crystal; space group; system; theory; remark; result
Nb7Sr3O14; P-6, #174; without spin polarization; r2SCAN; -; formation energy -2.86 eV per atom
Sr5As3O12Cl; P6_3/m, #176; -; r2SCAN; -; bulk modulus 65 GPa
ZrW2O8; P213; (111) surface; r2SCAN; -; surface energy 0.61 J/m²
Mn3Fe; Pmmm; -; r2SCAN; -; magnetic moment 1.39 μB per atom
Ir5Ce2Ba(0001) surface; R-3m, #166; -; r2SCAN; -; surface energy 0.15 J/m²
GaCu3; P6_3/mmc, #194; -; r2SCAN; -; "density 8.92 g/cm³; energy above competing phases -4 meV/atom; cohesive energy 3.73 eV/atom; states at Fermi level 0.30 per eV per atom"
Li10BaLa4Al4SiO20; Cm; -; an estimate of Ce³⁺'s light (PBEsol ΔSCF and a learned potential's force constants, scaled to measurement); -; estimated energy of Ce³⁺'s 5d-4f emission 3.04 eV
PtIr2Cs2Ge3; Cmcm, #63; -; PBEsol; -; volume 25.3 Å³ per atom
Sc2SbS; Pnma, #62; -; r2SCAN; -; formation energy -1.63 eV per atom
Zr18Al13Y18N27; P-3m1, #164; without spin polarization; r2SCAN; -; formation energy -1.47 eV per atom
Cu2Zr2GeSi; I4mm, #107; -; r2SCAN; -; mean energy of a set of vacancies 2.41 eV
Zr4Y2C5ClF; R3m, #160; -; r2SCAN+rVV10; -; "shear modulus 73 GPa; Young's modulus 178 GPa"
B20 FeGe; P213; -; r2SCAN; -; formation energy 0.11 eV per atom
pyrite-type CoPS; -; -; r2SCAN+rVV10; -; bulk modulus 164 GPa
Mo6K2Se3S3; P-3, #147; -; r2SCAN+rVV10; -; "density 5.41 g/cm³; energy above competing phases 2 meV/atom; cohesive energy 4.82 eV/atom"
Al3ReLu2(20-21) surface; P6_3/mmc, #194; -; r2SCAN; -; surface energy 1.79 J/m²
Al3Rh2La; P6/mmm, #191; -; r2SCAN; the magnetic order is undecided; magnetic moment 0.09 μB per atom
Ag12TcAs3Se16; Cm; (021) surface; r2SCAN+rVV10; -; surface energy 0.31 J/m²
In2TeSe5; R3m, #160; -; r2SCAN+rVV10; -; "shear modulus 16 GPa; Young's modulus 40 GPa"
CaPtIn2; Cmcm; neutral In vacancy, In-rich; r2SCAN; -; formation energy 1.80 eV
LaTaO4; P2/c; -; r2SCAN; -; "density 7.69 g/cm³; energy above competing phases -51 meV/atom; cohesive energy 7.39 eV/atom"
orthorhombic InS; Pnnm; (100) surface; r2SCAN+rVV10; -; surface energy 0.65 J/m²
Cu2ZnSiSe4; P-421m; -; r2SCAN; -; formation energy -0.47 eV per atom
K2F; P63/mmc; (10-12) surface; r2SCAN; -; work function 2.27 eV